DFT results

At the PBE level, hcp Pd (starting from hexagonal close packing) shows a crystal density of 11.49 g/cm3, an average nearest-neighbor distance ⟨d$_{NN}$⟩ of 2.766 Å, a unit-cell parameter a of 2.766 Å, a cell length c of 4.641 Å and a shortest Pd nearest-neighbor distance of 2.766 Å. When Pd (Fm-3m) is measured, the density is 12.02 g/cm³ (at STP).
According to AM05, hexagonal Ti$_4$AlGeC$_2$ in P-6m2, no. 187 has a V/N of 13 Å^3/atom.
At the PBEsol level, In3Ga2N5 in Cm (+1.5% uniaxial strain along [010]) shows a unit-cell parameter a of 11.26 Å, a unit cell dimension b of 3.424 Å, a cell length c of 8.282 Å, a crystal density of 6.662 g/cm3, an average nearest-neighbor distance ⟨d$_{NN}$⟩ of 2.010 Å and a min. In–1NN distance of 2.138 Å.
According to PBEsol, tetragonal ordered Mg$_{0.5}$Zn$_{0.5}$O in P4/mmm, no. 123 (-4.5% [100] uniaxial strain) has a calculated direct gap E$_g$,dir of 2.761 eV. As measured, Mg0.5Zn0.5O (alloy, P63mc) has a band gap of 4.5 eV (film).
According to SevenNet-0 (machine-learned potential), cubic CoFe$_2$O$_4$ in Fd-3m, no. 227 ((001)-plane biaxial strain: +1.5%) has a V/N of 11 Å^3/atom.
According to CHGNet 0.3.0 (machine-learned potential), spinel ZnRh$_2$O$_4$ ((001)-plane biaxial strain: -2%) has a V/N of 11 Å^3/atom. As measured, unstrained ZnRh2O4 (Fd-3m) has a volume of 11.12 Å³/atom (diffraction).
According to PBEsol, orthorhombic ordered Hf$_{0.75}$Zr$_{0.25}$O$_2$ in Amm2, no. 38 (-1.6% [010] uniaxial strain) has an energy relative to the unstrained structure of 2.284 meV/atom and a uniaxial tensile stress (negative in compression) of -4.053 GPa.
According to PBEsol, antiperovskite Fe$_3$ZnN has a calculated band gap E$_g$ of 0.0 eV.